DFT results

DFT-r2SCAN run on PbRuO3 [Pm-3m, cubic] finished: magnetization M = 0.43 μ_B/atom
AM05 run on TaAg3 [Pm-3m, cubic], +3% axial strain along [111] at fixed cross-section finished: calculated energy band gap = 0.00 eV
DFT-PBE run on Ga2Al4AsPSb4 [P3m1], -2.4% biaxial strain in the (0001) plane finished: strain energy per atom = 12.71 meV/atom, average in-plane stress (tensile positive) = -3.173 GPa
DFT-PBE run on ordered MoS0.5Se1.5 [P3m1, trigonal] (remark: doubtful: it includes the strain energy of another functional's geometry) finished: enthalpy of formation = -0.68 eV per atom
SevenNet-0 (machine-learned potential) run on ordered InP0.5As0.25Sb0.25 [P-42m, tetragonal] (remark: without LO-TO splitting) finished: highest Γ-point phonon frequency = 271 1/cm
DFT-PBEsol run on ordered CsSnCl1.5Br1.5 [Pmm2, orthorhombic] finished: V/N = 35.9 Å³/atom
DFT (LDA) run on Na6ZnSn2 [C2/m, monoclinic], -1.6% equibiaxial strain in (010) finished: V/N = 25.0 Å³/atom; vs experiment: unstrained Na6ZnSn2 (C2/m): volume = 28.26 Å³/atom (293 K, diffraction)
PBE+D3(BJ) run on ordered W0.5Mo0.5SSe [P3m1, trigonal], +1% [11-20] uniaxial strain (remark: doubtful) finished: electron effective mass = 0.53 m_e